{"formula": "Ga2Al2N3P", "sg": "P3m1", "case": "+1.6% biaxial strain in the (0001) plane, other dimensions held", "xc": "HSE06", "remark": "without LO-TO splitting", "maximum zone-center phonon frequency (no LO-TO splitting) [1/cm]": 741}
{"formula": "orthorhombic Hf3TiCN3", "sg": "Pmm2", "xc": "PET-OMAD-S (machine-learned potential)", "remark": "without LO-TO splitting", "maximum zone-center phonon frequency (no LO-TO splitting) [1/cm]": 659}
{"formula": "L12 Pt3In", "sg": "Pm-3m", "case": "+0.75% uniaxial strain along [111]", "xc": "HSE06", "remark": "without LO-TO splitting", "maximum zone-center phonon frequency (no LO-TO splitting) [1/cm]": 185}
{"formula": "hexagonal Ni3In2Sn", "sg": "P6/mmm", "xc": "PBEsol", "remark": "without LO-TO splitting", "maximum zone-center phonon frequency (no LO-TO splitting) [1/cm]": 255}
{"formula": "hexagonal diamond Si", "sg": "P63/mmc", "case": "+1.5% shear strain between [1-100] and [0001]", "experimental value": "unstrained Si (4-layer polytype, P63/mmc): highest zone-centre phonon = 516 cm⁻¹ (powder, Raman at room temperature)", "xc": "PBEsol", "remark": "without LO-TO splitting", "maximum zone-center phonon frequency (no LO-TO splitting) [1/cm]": 505}
{"formula": "trigonal MgPb2SSe2", "sg": "P-3m1", "xc": "r2SCAN", "remark": "without LO-TO splitting", "maximum zone-center phonon frequency (no LO-TO splitting) [1/cm]": 260}
{"formula": "MgInGa4S8", "sg": "F-43m", "case": "-2% uniaxial strain along [111]", "xc": "PBEsol", "remark": "without LO-TO splitting", "maximum zone-center phonon frequency (no LO-TO splitting) [1/cm]": 378}
{"formula": "orthorhombic Cu2CdGeS2Se2", "sg": "Fmm2", "xc": "HISS", "remark": "without LO-TO splitting", "maximum zone-center phonon frequency (no LO-TO splitting) [1/cm]": 380}